DFT results

T-La2CuO4 (I4/mmm), +2% uniaxial strain along [001] by r²SCAN -> atomic volume 14 Å³ per atom [measured: unstrained La2CuO4 (Cmce): volume 13.58 Å³/atom (diffraction)]
BaMnSb2 (I4/mmm) by PBEsol (remark: not the ground state) -> atomic volume 29 Å³ per atom [measured: volume 31.22 Å³/atom (diffraction)]
orthorhombic AsMgScTa (No. 59) by r²SCAN -> atomic volume 21 Å³ per atom
rhombohedral CMg₂Na₂O (No. 160) by PBEsol -> atomic volume 15 Å³ per atom
rhombohedral As₃Mg₂Sn₂ (No. 160), -2% equibiaxial strain in (10-10) by PBE -> atomic volume 23 Å³ per atom
hexagonal CaCdGeP₂ (No. 186), uniaxial [11-20] strain of +1% by SevenNet-l3i5 (machine-learned potential) -> atomic volume 24 Å³ per atom
delta-NW (No. 187), external pressure of 16 GPa by PBEsol -> atomic volume 10 Å³ per atom [measured: NW (P-6m2) at ambient pressure: volume 10.23 Å³/atom (diffraction)]
PbZnSSe (P3m1), -0.75% uniaxial strain along [1-100] by MACE-MPA-0+D3(BJ) (machine-learned potential) -> atomic volume 25 Å³ per atom
hexagonal NSc (No. 194), +0.75% equibiaxial strain in (0001) by LDA -> atomic volume 13 Å³ per atom [measured: unstrained NSc (Fm-3m): volume 10.94 Å³/atom (diffraction)]
hexagonal AsFeRe (No. 189), external pressure of 2.5 GPa by MACE-MPA-0 (machine-learned potential) -> atomic volume 13 Å³ per atom
PbTiS3 (Pm-3m) by r²SCAN -> atomic volume 22 Å³ per atom
monoclinic Cu₄Ni (No. 12), -3% equibiaxial strain in (001) by WC -> atomic volume 11 Å³ per atom
rhombohedral Al₄AsP₃ (No. 166) by GFN1-xTB (tight binding) -> atomic volume 17 Å³ per atom
Mg3Zn5O8 (P3m1), P3m1 order with 38% unlike pairs by rigid-ion Morse (force field) -> atomic volume 12 Å³ per atom
L12 GePt₃ (No. 221) by r²SCAN -> atomic volume 15 Å³ per atom
monoclinic Al₂AsP (No. 11) by PBE -> atomic volume 23 Å³ per atom